First-principles data

r²SCAN run on Bi15ScNb16O64 [P1] finished: formation energy from the elements = -2.4 eV per atom
r2SCAN+rVV10 run on RuAsTe [P21/c] finished: bulk elastic modulus = 137 GPa
r²SCAN run on tetragonal CdP2, silver interstitial defect (remark: may include the filling of a band) finished: single-atom silver binding energy in the host = -1.97 eV
r²SCAN run on Cu2CdSiSe4 [I-42m], nonmagnetic calculation finished: calculated smallest direct band-gap energy Eg,dir = 0.75 eV
r²SCAN run on Ba3ZnON2 [P4/mmm] finished: shear modulus μ = 30 GPa, Young's modulus = 77 GPa
r²SCAN run on Gd3SbO3 [C2/m] finished: shear modulus μ = 45 GPa, Young's modulus = 118 GPa
r2SCAN+rVV10 run on BaSnO2 [Pmmn] finished: average volume per atom = 24 Å³ per atom
the study of adsorption in the RPA (on RPBE's orbitals and r2SCAN's structures) run on MgB2O4(100) surface [C2/c], sites: 1 finished: E_ads^RPA(H2O) = -0.23 eV
r2SCAN+rVV10 run on BaYAgSe3 [Cmcm], (011) surface finished: surface energy per unit area = 0.6 J m⁻²
HSE06 run on GaAlP2 [P-4m2] finished: formation energy from the elements = -0.6 eV per atom
r²SCAN run on CuAl2-type Ta2Ni(312) surface [I4/mcm], nonmagnetic calculation finished: electron work function = 4.2 eV
r2SCAN+rVV10 run on Zn4TeSe3(102) surface [I-42m] finished: surface energy per unit area = 0.5 J m⁻²
r²SCAN run on Hf3IrCu2(10-10) surface [P-3m1] finished: surface energy per unit area = 1.9 J m⁻²
HSE06 run on MgTe [F-43m] finished: average volume per atom = 34 Å³ per atom; vs expt.: MgTe (P63mc): volume 33.00 Å³/atom (diffraction)
r²SCAN run on Cu2NiO3(100) surface [Pmmn], slab: large finished: Ead of H using r²SCAN = -0.861 eV
r2SCAN+rVV10 run on La3AgSnSe7 [P6_3] finished: formation energy from the elements = -1.6 eV per atom